Compound; Space group; Method; Cell volume per atom [Å³/atom]; measured
Co1 Si3 Th2; P6/mmm; r2SCAN; 19.8; -
Cs2 Pb1 Sn1; C2/c; r²SCAN+rVV10; 47.1; -
KCr3Se3S2; C2/m; PBE; 21.0; -
Cl1 Li1 O4; P21/m; r²SCAN+rVV10; 11.8; Cl1 Li1 O4 (Pnma): volume 12.05 Å³/atom (diffraction)
Br3 Hf1; P63/mcm; r²SCAN+rVV10; 29.8; -
F6 Fe1 Na3; P21/c; r²SCAN+U; 12.3; F6 Fe1 Na3 (P21): volume 12.60 Å³/atom (diffraction)
Co4 Cs4 O9; P1; r²SCAN+U; 20.9; -
W3P2; P-4m2; r2SCAN; 14.8; -